Computed values

Na₂HgGeSe₄ (I4̄, No. 82) was studied in HSE06, where its computed energy band gap equals 2.1 eV.
Within HSE06, HfZrO₄ (P2₁, No. 4) is found to have a computed energy band gap of 5.7 eV.
Measurements on RuSi (P213) find a band gap of 0.31 eV (activated resistivity). FeSi-type RuSi (P213) was studied in HSE06, where its computed energy band gap equals 0.7 eV.
Within r²SCAN, SrRu₂B₂ (I4/mmm, No. 139) is found to have a computed energy band gap of 0.0 eV.
Within r²SCANh, SnGeO₄ (Cmmm, No. 65) is found to have a computed energy band gap of 2.9 eV.
Within HSE06, Mg3SeS2 (P-3m1) is found to have a computed energy band gap of 2.9 eV.
CaMgGeO₄ (Pnma, No. 62) was studied in HSE06, where its computed energy band gap equals 5.6 eV.
AuInI4 (I-4) was studied in HSE06, where its computed energy band gap equals 2.4 eV.
Within HSE06, RaLa₂Sc₂O₇ (P4₂/mnm, No. 136) is found to have a computed energy band gap of 5.2 eV.
Within HSE06, Ba3Si2As4 (C2/c) is found to have a computed energy band gap of 1.3 eV.
YCo2Ge2 (I4/mmm) (no spin) was studied in r²SCAN, where its computed energy band gap equals 0.0 eV.
Within HSE06, ZnBe₃Se₄ (P4̄3m, No. 215) is found to have a computed energy band gap of 3.6 eV.
In the lab, K2Ti4O9 (C2/m) shows a band gap of 3.54 eV (optical absorption edge). K2Ti4O9 (C2/m) was studied in HSE06, where its computed energy band gap equals 4.9 eV.
RbSrI₃ (Cmcm, No. 63) was studied in HSE06, where its computed energy band gap equals 4.8 eV.
Within HSE06, Rb₂SnO₂ (P2₁2₁2₁, No. 19) is found to have a computed energy band gap of 3.0 eV.
Experiment gives RuS2 (Pa-3) a band gap of 1.3 eV (indirect). pyrite-type RuS₂ (Pa3̄, No. 205) was studied in GW (G0W0@HSE06), where its computed energy band gap equals 1.4 eV.
LiAl₂Te₃I (Pma2, No. 28) was studied in G0W0 with spin-orbit coupling, where its computed energy band gap equals 3.0 eV.
Experiment gives CdP4 (P21/c) a band gap of 1.15 eV (monoclinic, polycrystal, thermal gap from electrical measurements, resistivity and Hall constant). CdP₄ (P2₁/c, No. 14) was studied in r²SCAN, where its computed energy band gap equals 0.6 eV.
Fe2Co13 (P-1) was studied in r²SCAN, where its computed energy band gap equals 0.0 eV.
Sr3Al2As4 (C2/c) was studied in HSE06, where its computed energy band gap equals 1.8 eV.
Cd₄ZnS₅ (R3m, No. 160) was studied in HSE06, where its computed energy band gap equals 2.2 eV.
Experimentally, Sb (amorphous) has a band gap of 0.1 eV. A7 Sb was studied in HSE06 with spin-orbit coupling, where its computed energy band gap equals 0.0 eV.
In experiments on ZnO (F-43m), the band gap is 3.27 eV (zinc blende). ZnO (F-43m) was studied in HSE06, where its computed energy band gap equals 2.4 eV.
Within HSE06, Nd2PdAu2 (C2/m) (remark: 4f levels left out) is found to have a computed energy band gap of 0.0 eV.
Within r²SCAN, Lu₂Co₂Cl (P6₃/mmc, No. 194) is found to have a computed energy band gap of 0.0 eV.
KCa(CO₃)F (P6̄m2, No. 187) was studied in HSE06, where its computed energy band gap equals 6.2 eV.
Experiment gives SrZn2P2 (P-3m1) a band gap of 1.7 eV (powder, diffuse reflectance). Within HSE06, SrZn₂P₂ (P3̄m1, No. 164) is found to have a computed energy band gap of 1.5 eV.
LiScSi2O6 (C2/c) was studied in r²SCAN, where its computed energy band gap equals 5.6 eV.
In experiments on NaInO2 (R-3m), the band gap is 3.9 eV (rhombohedral delafossite, powder, diffuse reflectance spectroscopy). Within r²SCAN, NaInO2 (R-3m) is found to have a computed energy band gap of 2.7 eV.
When ScPO4 (I41/amd) is measured, the optical gap is 7.0 eV (single crystal, excitonic). pretulite (ScPO₄) was studied in HSE06, where its computed energy band gap equals 6.7 eV.
CuCdGaS3 (Cc) was studied in HSE06+D3, where its computed energy band gap equals 1.9 eV.
SrCa₃Mg₄Si₈O₂₄ (P2, No. 3) was studied in HSE06, where its computed energy band gap equals 7.0 eV.